{"compound": "wurtz-kesterite Li₂ZnSnSe₄", "system": "based on the r2SCAN crystal structure", "measured": "band gap = 1.87 eV (monoclinic)", "method": "evGW0", "computed energy band gap [eV]": 3.29}
{"compound": "chalcopyrite CuGaS2", "space_group": "I-42d", "measured": "band gap = 2.43 eV", "method": "DFT-PBE", "computed energy band gap [eV]": 0.65}
{"compound": "NaCl-type TmTe", "system": "explicit 4f valence electrons", "method": "LDA+U", "E_form [eV per atom]": -1.64}
{"compound": "wurtzite CdSe", "space_group": "P63mc", "measured": "zone-centre TO phonon = 166 cm⁻¹ (wurtzite, single crystal, A1)", "method": "DFT (r2SCAN)", "remark": "the highest polar mode's", "frequency of the q = 0 transverse optical mode [cm-1]": 165}
{"compound": "Sb₂O₅", "space_group": "C2/c", "measured": "Sb2O5 (phase not stated): band gap = 3.0 eV (anodic passive film on the metal)", "method": "HSE06+D3", "computed energy band gap [eV]": 2.63}
{"compound": "rock-salt InTe", "method": "B3LYP", "remark": "the same as its TO mode, since it is a metal in this method", "ωLO(q → 0) [cm-1]": 56.2}
{"compound": "Eu₂ZnGe₂OS₆", "space_group": "P4̄2₁m", "method": "rVV10", "E_form [eV per atom]": -1.30}
{"compound": "L12 FeNi3", "space_group": "Pm-3m", "measured": "C11 = 246 GPa (298 K), C12 = 148 GPa (298 K)", "method": "HSE06+D3", "shear modulus (isotropic average) [GPa]": 109, "Young's modulus (isotropic average) [GPa]": 277, "ν (polycrystalline)": 0.269, "second-order elastic constant C11 [GPa]": 280, "second-order elastic constant C12 [GPa]": 160, "second-order elastic constant C13 [GPa]": 160}
{"compound": "Sr₂SnS₃F₂", "space_group": "Pnma", "method": "DFT-PBEsol", "E_form [eV per atom]": -2.21}
{"compound": "bowieite (Rh₂S₃)", "measured": "a = 8.462, b = 5.985, c = 6.138 Å (diffraction, on the paper's own axes)", "method": "OFR2", "a [angstrom]": 8.475, "b-axis lattice constant [angstrom]": 5.987, "c-axis lattice parameter [angstrom]": 6.138}
{"compound": "spinel CdCr₂O₄", "measured": "a = 8.567 Å (spinel)", "method": "r2SCAN+D3", "a [angstrom]": 8.583}
{"compound": "Lu₅Ge₃", "space_group": "P6₃/mcm", "measured": "formation enthalpy = -744.8 kJ/mol, or -0.9649 eV/atom (298.15 K)", "method": "BLYP", "E_form [eV per atom]": -0.68}
{"compound": "Li₂O", "space_group": "Fm3̄m", "measured": "C44 = 59 GPa (300 K, inelastic neutron scattering)", "method": "PBE0", "second-order elastic constant C33 [GPa]": 220, "second-order elastic constant C44 [GPa]": 62.5, "second-order elastic constant C66 [GPa]": 62.5}
{"compound": "Cs2AgBiBr6", "space_group": "Fm-3m", "method": "r2SCAN0", "volume per atom [Å³ per atom]": 36.3}
{"compound": "GdRh", "space_group": "Pm-3m", "measured": "formation enthalpy = -140 kJ/mol (298 K, high temperature calorimetry)", "method": "PBE+D3", "E_form [eV per atom]": -0.78}
{"compound": "CaTiSiO₅", "space_group": "C2/c", "method": "HSEsol", "shear modulus (isotropic average) [GPa]": 79.1, "Young's modulus (isotropic average) [GPa]": 200, "ν (polycrystalline)": 0.264, "second-order elastic constant C11 [GPa]": 212, "second-order elastic constant C12 [GPa]": 83.9, "second-order elastic constant C13 [GPa]": 67.9}